Simulation summary

MS2 predicts that Na2ZnGe2S6 [Cc] has an a of 7.311 Å, a length of lattice vector b of 12.353 Å, a c-axis length of 11.493 Å and a lattice parameter β of 100.76 °. BLYP predicts that PbTl$_4$Te$_3$ [I4/mcm] has an a of 9.284 Å and a c-axis length of 14.194 Å. Experimentally, it has a = 8.841, c = 13.056 Å (tetragonal, X-ray diffraction).